LiMg3Ag4 (Im-3m) by PBE → mean atomic volume 18.0 A^3/atom
scandium tantalate (ScTaO4) (Cmmm), (1 0 0) surface plane, 10.1 Å thin film by PBE → specific surface energy 2.02 J/m²
ScAlO3 (R3c), (11-20) surface, 5.1 Å film by r2SCAN0 → calculated E_gap 6.62 eV
SrHfCO (R3m), P_O, 1 out of 7 by PBE → ΔE_sub 4.97 eV
HfZrTiN3 (C2), O_N (site 2 of 3), 1 out of 15 by PBE → average DOS within approximately ±0.4 eV of the Fermi level 0.401 states/eV per atom
1T-tin diselenide (P-3m1), two-dimensional crystal, number of layers: 2 by r2SCAN+rVV10 → calculated E_gap 0.93 eV; vs observed: bulk SnSe2 (1T layered hexagonal (trigonal), P-3m1): band gap 1.0 eV (optical absorption)
SrCdBr4, two-dimensional crystal by LDA → electron affinity 4.59 eV
CdCl2-type nickel chloride by rev-vdW-DF2 → mean atomic volume 19.4 A^3/atom; vs observed: volume 20.31 Å³/atom (diffraction)